tetragonal LiGaSnSe₄ [I4̄] was studied in HSE, where its mean electron effective mass equals 0.26 electron masses. tetragonal Cs₂MoF₅ [P4/mmm] was studied in GW (G0W0 from r²SCAN), where its calculated band gap equals 4.99 eV. tetragonal carbon dioxide (CO₂) [P4₂/mnm] (at 1.5 gigapascals) was studied in r²SCAN+D3(BJ) (remark: without LO-TO splitting), where its highest zone-center phonon frequency equals 2374 cm⁻¹. Measurements on CO2 (alpha-CO2 (cubic), Pa-3) find a highest zone-centre phonon of 2344 cm⁻¹ (film, 65 K, infrared transmission spectroscopy). Within GGA-PBEsol, tetragonal Ta₂Mn₃Al [P4/mmm] (ε_biax = -2.4% in the (110) plane) is found to have a net magnetic moment of 0.27 μB per atom.